Formula & Symmetry & System & Functional & Mean atomic volume [Å3/atom] & experiment \\
\hline
trigonal AlBN$_{2}$ & P3m1, no. 156 & +2.4% biaxial strain in the (10-10) plane & DFT (PBEsol) & 8.5 & - \\
tetragonal LaOCl & P4/nmm, no. 129 & - & PBEsol+D3 & 18.7 & volume = 19.46 Å³/atom (diffraction) \\
cubic TlCl & Fm$\bar{3}$m, no. 225 & - & WC & 31.1 & TlCl (Pm-3m): volume = 29.68 Å³/atom (diffraction) \\
tetragonal Li$_{2}$HCl & P4/mmm, no. 123 & - & PET-OMAD-S (machine-learned potential) & 13.5 & - \\
strontiofluorite (SrF$_{2}$) & - & - & WC & 15.9 & volume = 15.54 Å³/atom (diffraction) \\
cubic BP & - & -2.4% uniaxial strain along [111] & GFN1-xTB (tight binding) & 11.8 & unstrained BP (F-43m): volume = 11.68 Å³/atom (diffraction) \\
A15 Ta$_{3}$Au & - & - & DFT-LDA & 17.0 & volume = 17.78 Å³/atom (diffraction) \\
rock-salt CsH & Fm$\bar{3}$m, no. 225 & - & PBE+D4 & 31.5 & volume = 32.40 Å³/atom (diffraction) \\